Computed values

Co<sub>2</sub>NiPtCu<sub>6</sub> (Pm) / DFT-r2SCAN / electronic DOS in a window of about ±0.4 eV centered on the Fermi energy: 0.533 states/eV per atom / spin polarisation in the vicinity of the Fermi level: -26.97 % / maximum spin magnetic moment on a single atom: 1.957 μB
B1 ScN / DFT-PBEsol / volume per atom: 11.2 Å^3/atom; vs measured: volume = 11.39 Å³/atom (diffraction)
MnPtSe<sub>4</sub> (C2/m) / rev-vdW-DF2 / volume per atom: 20.5 Å^3/atom
Po<sub>3</sub>Bi<sub>2</sub>, sheet, two layers, turned 180°, Po over Po / DFT (LDA) / E<sub>vac</sub> − E<sub>VBM</sub>: 4.76 eV
Nb2Ir2SiGe (P-6m2) / r²SCAN+SOC / heat of formation: -0.68 eV atom⁻¹
CdInBiSe (R3m) / PET-OMat-S (machine-learned potential) / volume per atom: 35.3 Å^3/atom
Bi<sub>2</sub>Se<sub>2</sub>ICl (P3m1), 1 + 1 superlattice / optPBE-vdW / CBM effective mass: 0.37 m_e
C11b Cr<sub>2</sub>Al (I4/mmm) / DFT-HSE06 / elastic stiffness constant C<sub>44</sub>: 135.7 GPa / Poisson's ratio from the Hill-averaged bulk and shear moduli: 0.231 / polycrystalline longitudinal sound velocity: 8.055 km/s / polycrystalline shear wave velocity: 4.761 km/s / Debye temperature Θ<sub>D</sub> from the average sound velocity: 682.4 K